Pt4SSe7 in Pm | r²SCAN+rVV10 | lattice constant a 5.324 Å | lattice constant b 7.412 Å | lattice constant c 6.418 Å
CsCl-type ScAg | GGA-PBE | lattice constant a 3.437 Å | density 6.252 g/cm³ | mean distance to the nearest neighbour 2.976 Å | mean distance from Ag to its 8 nearest neighbours 2.976 Å [expt.: a = 3.412 Å (CsCl type, 298 K)]
NbWS2Se2 in Pmm2 | PBE+D3(BJ) | lattice constant a 3.284 Å | lattice constant b 12.29 Å | lattice constant c 5.696 Å | density 7.204 g/cm³ | mean distance to the nearest neighbour 2.483 Å | mean distance from W to its 6 nearest neighbours 2.481 Å
GeBiSbTe4 in R3m | r²SCAN+rVV10 | lattice constant a 4.282 Å | lattice constant c 42.11 Å
GaTe in P-3m1, Cd incorporated on the Ga sublattice, 1 out of 18 | GGA-PBE | lattice constant a 4.106 Å | lattice constant c 7.175 Å | mean distance from the doped site to its 6 nearest neighbours 3.022 Å | change in volume per atom 0.239 %
InGaPSb in P3m1, Cd substituting for In, 1 in 9 | GGA-PBEsol | lattice constant a 4.161 Å | lattice constant c 7.124 Å | mean distance from the doped site to its 4 nearest neighbours 2.659 Å | change in volume per atom -1.014 %
chalcopyrite AgGaS2 in I-42d | GGA-PBE | lattice constant a 5.771 Å | lattice constant c 10.62 Å [expt.: a = 5.763, c = 10.313 Å (chalcopyrite, single crystal, 298 K, single-crystal x-ray diffraction)]
Sr5CdO6 in Pmmm, La incorporated on the Sr sublattice (site 3 of 3), 1 out of 10 | GGA-PBEsol | lattice constant a 3.638 Å | lattice constant b 5.052 Å | lattice constant c 10.85 Å | mean distance from the doped site to its 6 nearest neighbours 2.452 Å | change in volume per atom 2.488 %
ZrSeTe in P3m1 | PBE+D3(BJ) | lattice constant a 3.791 Å | lattice constant c 6.326 Å | density 6.279 g/cm³ | mean distance to the nearest neighbour 2.745 Å | mean spacing of the layers 6.326 Å
B-type Sc2O3, N incorporated on the O sublattice (site 2 of 5), 1 out of 18 | GGA-PBE | lattice constant a 13.44 Å | lattice constant b 3.208 Å | lattice constant c 8.049 Å | mean distance from the doped site to its 4 nearest neighbours 2.254 Å | change in volume per atom 0.702 %
Hf3Sn3N8 in R-3m | GGA-PBEsol | lattice constant a 6.395 Å | lattice constant c 15.57 Å
pyrite-type CdSe2 | GGA-PBEsol | lattice constant a 6.612 Å [expt.: a = 6.615 Å]
GeSi3 in P3m1, P incorporated on the Si sublattice (site 6 of 9), 11.1% P doping | GGA-PBEsol | lattice constant a 3.886 Å | lattice constant c 18.71 Å | mean distance from the doped site to its 4 nearest neighbours 2.312 Å | change in volume per atom -1.134 %
Ga4PAs2Sb in R3m, Te incorporated on the Sb sublattice, 1 out of 4 | GGA-PBEsol | lattice constant a 4.064 Å | lattice constant c 39.72 Å | mean distance from the doped site to its 4 nearest neighbours 2.684 Å | change in volume per atom 1.002 %
BaCaGa4O8 in Imm2, Cl substituting for O (site 1 of 3), 12.5% Cl | GGA-PBEsol | lattice constant a 8.501 Å | lattice constant b 9.364 Å | lattice constant c 5.442 Å | mean distance from the doped site to its 2 nearest neighbours 2.412 Å | change in volume per atom 11.44 %
Ga2AlAsSb2 in C2, Te substituting for Sb (next to 4 Ga), 1 in 10 | r²SCAN | lattice constant a 6.031 Å | lattice constant b 17.91 Å | lattice constant c 4.238 Å | mean distance from the doped site to its 4 nearest neighbours 2.736 Å | change in volume per atom 1.001 %